First-principles data

SnSc<sub>2</sub>Sb in Cmcm, #63 | r2SCAN+rVV10 | volume: 24.4 Å^3/atom
TiHf<sub>2</sub>N in R-3m, #166 | r²SCAN | volume: 16.3 Å^3/atom
iron diboride in Pnma, #62 | PBEsol | volume: 7.0 Å^3/atom [lab value: FeB2 (P6/mmm): volume 8.12 Å³/atom (diffraction)]
Mg<sub>2</sub>Cs<sub>3</sub>Cl<sub>7</sub> in I4/mmm, #139 | r2SCAN+rVV10 | volume: 28.5 Å^3/atom [lab value: volume 27.95 Å³/atom (diffraction)]